* 1T-TaS2 (P-3m1), sheet, 4 layers: PBE+D3(BJ) workfunction 5.1 eV; vs observed: TaS2 (P-3m1): work function 5.2 eV
* SnC (Pnnm), (001) surface, 5.3 Å film: DFT-PBEsol mean nearest-neighbour distance 1.804 Å, distance between the top and bottom atomic planes of the slab 3.855 Å, minimum interatomic distance 1.314 Å
* hexagonal CdFPZn (P-6m2), (11-20) facet, 4.0 Å film: DFT (LDA) surface energy σ 0.4 J/m2
* tetragonal Ag4HfS4 (I-42m), Se at the S position (Se_S), 1 in 16: DFT-PBE computed largest gap near EF 1.022 eV, computed energy gap between occupied and unoccupied states 1.022 eV
* B20 AlPt (P213), neutral Al vacancy, 32-atom cell: DFT-r2SCAN avg. 1NN radial relaxation around the defect (+ outward, − inward) 0.008 Å, max. displacement of host atoms 0.067 Å
* monoclinic ordered ZnS0.6Te0.4 (C2), (100) facet, 13.4 Å film: DFT-PBEsol mean nearest-neighbour distance 2.340 Å, distance between the top and bottom atomic planes of the slab 13.35 Å, minimum interatomic distance 2.147 Å
* orthorhombic MoTaW2 (Cmm2), (010) facet, 9.0 Å film: DFT (LDA) average DOS within approximately ±0.2 eV of the Fermi level 0.717 states/eV per atom
* triclinic Al6As3PSb2 (P1), S at the As position (S_As) (site 3 of 3), 1 in 6: DFT-PBE a 4.156 Å, b lattice parameter 7.177 Å, unit cell dimension c 10.88 Å, mean dopant-site bond length (CN = 4) 2.501 Å, change in cell volume per atom -0.690 %
* monoclinic MgO6V2 (C2/m): DFT-r2SCAN ΔEf -2.7 eV per atom; vs observed: formation enthalpy -2.536 eV/atom (298 K)
* ordered Mo0.75W0.25Se2, two-dimensional crystal: Stillinger-Weber (force field) (remark: doubtful: the cell and its end members may not have kept one structure) ΔE_mix vs. isostructural 2D MoSe2 and 2D WSe2 0.234 meV atom⁻¹
* TiSiO4 (Pmn21): rigid-ion Morse (force field) mean atomic volume 9 A^3/atom
* rhombohedral BCZr2 (R-3m), (10-10) facet, 3.9 Å film: DFT-PBE workfunction 3.5 eV
* rock-salt AlAs (Fm-3m): rSCAN (remark: doubtful: it includes the strain energy of another functional's geometry) ΔEf -0.3 eV per atom; vs observed: AlAs (F-43m): formation enthalpy -27.8 kcal/mol, or -0.603 eV/atom (298 K)
* tetragonal BaCaO6Ti2 (P4/mmm): rigid-ion Morse (force field) mean atomic volume 12 A^3/atom
* rhombohedral ordered CdS0.8Se0.2 (R3m), (11-20) facet, 8.5 Å film: PET-OMAD-S (machine-learned potential) surface energy σ 0.4 J/m2
* hexagonal Cu2H2Th (P6/mmm), neutral Cu monovacancy (V_Cu), 30-atom cell, from the pure elements: DFT (LDA) (remark: doubtful: it includes the strain energy of another functional's geometry) formation energy 0.9 eV
* orthorhombic BaO3Ti, neutral Ba monovacancy (V_Ba), 30-atom cell: DFT-PBEsol avg. 1NN radial relaxation around the defect (+ outward, − inward) 0.039 Å, max. displacement of host atoms 0.091 Å
* FeNi3, (111)-cut slab, about 10 Å thick: LDA (VWN) computed bandgap energy 0.0 eV
* rhombohedral AlGaLa2O6 (R-3): DFT-PBEsol average electron effective mass 1.76 m_0
* orthorhombic BiNaS2 (Fdd2): HSE06@PBE computed minimum direct band gap 1.287 eV; vs observed: BiNaS2 (alloy, Fm-3m): band gap 1.4 eV (nanostructure, optical absorption)
* monoclinic ordered TiGe0.5Si1.5 (C2), (100) facet, 6.4 Å film: DFT-PBE mean nearest-neighbour distance 2.559 Å, distance between the top and bottom atomic planes of the slab 4.527 Å, minimum interatomic distance 2.521 Å
* rock-salt BrTl, (001) facet, 13.5 Å film: optB88-vdW surface energy σ 0.2 J/m2
* orthorhombic ordered Ge0.25Si0.75O2 (Cmmm), neutral Si monovacancy (V_Si) (site 1 of 2), 24-atom cell, from the pure elements: MS2 (remark: doubtful: it includes the strain energy of another functional's geometry) formation energy 14.1 eV
* cubic Mo2TaW (Fm-3m), (110) facet, 9.1 Å film: DFT-PBEsol (remark: doubtful: it includes the strain energy of another functional's geometry) surface energy σ 3.2 J/m2
* rhombohedral ordered GeSe0.25S0.75 (R3m): DFT (LDA) (remark: doubtful: it includes the strain energy of another functional's geometry) ΔEf -0.3 eV per atom
* rhombohedral ordered Sn0.25Ge0.125Si0.625 (R3m), Al at the Si position (Al_Si) (next to 4 Si), 1 in 20: LAK average DOS within approximately ±0.4 eV of the Fermi level 0.136 states/eV per atom
* hexagonal CaMg2O12S3 (P6_3/m): DFT-PBE ΔEf -2.0 eV per atom
* alpha-Bi2O5Se (Aem2), neutral Bi monovacancy (V_Bi) (site 2 of 3), 32-atom cell: r2SCAN+D3(BJ) computed largest gap near EF 1.994 eV, computed energy gap between occupied and unoccupied states 1.036 eV
* tetragonal CN3Ti4 (P4/mmm), (110) facet, 10.7 Å film: DFT-PBE workfunction 3.2 eV
* Sb2STe2 (R3m): DFT (LDA) (remark: doubtful: it includes the strain energy of another functional's geometry) ΔEf -0.2 eV per atom
* beta-Cl3Ti, neutral Ti monovacancy (V_Ti), 24-atom cell: PBE+D3(BJ) highest spin moment of any atom 0.000 Bohr magnetons
* AlO3Sc perovskite, Hf at the Sc position (Hf_Sc), 25% Hf: DFT-r2SCAN a 5.292 Å, b lattice parameter 7.152 Å, unit cell dimension c 4.968 Å, mean dopant-site bond length (CN = 8) 2.235 Å, change in cell volume per atom 1.028 %